Simulation summary

monoclinic CuAgS (space group C2/m, No. 12) by rVV10 -> volume 17.2 Å³ per atom [measured: CuAgS (Pmc21): volume = 17.58 Å³/atom (13 K, diffraction)]
tetragonal Ba2SSe (space group P4/mmm, No. 123) by PET-OMat-S (machine-learned potential) -> volume 35.6 Å³ per atom
trigonal Ca2AsH (space group P-3m1, No. 164) by B3PW91 -> volume 25.9 Å³ per atom
tetragonal Cs2AuCl (space group P4/mmm, No. 123) by BEEF-vdW -> volume 42.1 Å³ per atom
rhombohedral F (space group R-3m, No. 166), 6 GPa by rVV10 -> volume 10.7 Å³ per atom
cubic HfPdAgGa (space group F-43m, No. 216) by vdW-DF2 -> volume 18.7 Å³ per atom
Cd3Hg2Zn3S8 (space group P3m1), at 1.5 GPa by r²SCAN -> volume 22.8 Å³ per atom
hexagonal AlSb (space group P6_3/mmc, No. 194), (0001) in-plane biaxial strain of +1% by MACE-MPA-0 (machine-learned potential) -> volume 23.8 Å³ per atom [measured: unstrained AlSb (F-43m): volume = 28.86 Å³/atom (diffraction)]